formula & space group & system & functional & remark & calculated VBM–CBM gap [eV] & experiment \\
\hline
Sr$_{2}$Ag & - & (101)-cut slab, about 10 Å thick, with In for the outermost Sr & PBEsol & - & 0.00 & - \\
Rb$_{2}$TiF$_{5}$ & Immm, No. 71 & (100) face, 10.0 Å film & HSE06 & doubtful: the cells may differ in a second way, such as a distortion that only some of them made, so their differences needn't come from the stated change & 2.44 & - \\
Ni2HfGe2 & I4/mmm & (100) surface, 3.8 Å film & HISS & - & 0.00 & - \\
Rh$_{3}$Pd & P4/mmm, No. 123 & (110) face, 3.8 Å film & HSE06 & - & 0.00 & - \\
Rb$_{2}$CdSnCl$_{6}$ & R$\bar{3}$, No. 148 & - & rVV10 & - & 2.15 & - \\
Cd$_{3}$Se$_{2}$Te & Imm2, No. 44 & (100) face, 13.2 Å film & r2SCAN & - & 1.58 & - \\
1T-vanadium(II) bromide & - & - & evGW0@r2SCAN & not the ground state & 4.32 & - \\
BaCu$_{2}$Al & - & (11$\bar{2}$0)-cut slab, about 13 Å thick (on the ordered crystal's own axes), with Sr for the outermost Ba & HSE06 & - & 0.00 & - \\
Sr$_{3}$Cr$_{2}$O$_{8}$ & C2, No. 5 & - & HSE06 & - & 2.28 & - \\
tetragonal indium monotelluride & - & - & r2SCAN & - & 0.19 & band gap = 0.4 eV (tetragonal TlSe-type, 77 K, scanning tunnelling spectroscopy) \\
CoNiB$_{2}$ & Pm, No. 6 & - & optB88-vdW & - & 0.00 & - \\
TiTaGe & P-62m & - & r2SCAN & - & 0.00 & - \\
Zr$_{2}$NbPd & P4/mmm, No. 123 & (110) face, 7.1 Å film & HSE06 & - & 0.00 & - \\
Cd5SSe4 & I-4m2 & (100) surface, 6.4 Å film & HISS & - & 2.71 & - \\
Hf$_{2}$TiSe$_{4}$Te$_{2}$ & C2/m, No. 12 & two-dimensional (2D) nanosheet, 1 layer & r2SCAN+D3(BJ) & - & 0.00 & - \\
TaNbMoP$_{3}$ & Cm, No. 8 & - & HSE06 & - & 0.00 & - \\
BeZn3S4 & I-42m & (100) surface, 10.5 Å film & r2SCAN & - & 1.73 & - \\
YPt2Pd3 & R-3m & (0001) surface, 14.0 Å film & vdW-DF3-opt1 & - & 0.00 & - \\
Ti$_{3}$Nb$_{2}$ & I4/mmm, No. 139 & (001) face, 14.5 Å film & HSE06 & - & 0.00 & - \\
Ti$_{3}$AgS$_{6}$ & R$\bar{3}$, No. 148 & (11$\bar{2}$0) face, 11.7 Å film & HSE06 & - & 0.00 & - \\
Sc$_{3}$Zr & - & (0001)-cut slab, about 8 Å thick, with Lu for the outermost Sc & r2SCAN & - & 0.00 & - \\
YPt3As & I4mm & (100) surface, 6.0 Å film & MS-B86bl & - & 0.00 & - \\
CaPtSn & P-62m & (10-10) surface, 6.4 Å film & SG4 & - & 0.00 & - \\
Zr$_{5}$MnSb$_{2}$ & I4/mcm, No. 140 & - & HSE06 & - & 0.00 & - \\
TiNb$_{2}$ & I4/mmm, No. 139 & (101) face, 12.4 Å film & HSEsol & - & 0.00 & - \\
Ti$_{2}$Fe$_{3}$Pt$_{4}$ & C2/m, No. 12 & (001) face, 15.3 Å film & BEEF-vdW & doubtful & 0.00 & - \\
Cu$_{3}$Si (tricopper silicide) & Pm$\bar{3}$m, No. 221 & (111) face, 10.4 Å film & HSE03 & - & 0.00 & - \\
MgCo$_{4}$Sn$_{6}$ & I$\bar{4}$2m, No. 121 & (001) face, 14.0 Å film & LDA & - & 0.00 & - \\
LiH2N & C2/c & sheet, 2 layers & GLLB-SC & - & 6.00 & - \\
CrSeI & P21/m & - & r2SCAN+rVV10 & - & 0.95 & - \\
SrZn$_{2}$Sn$_{2}$ & P2$_{1}$/m, No. 11 & (100) face, 9.4 Å film & r2SCAN+rVV10 & - & 0.00 & - \\
RuNi$_{4}$Ga$_{5}$ & P4/mmm, No. 123 & (110) face, 4.2 Å film & HSE06 & - & 0.00 & - \\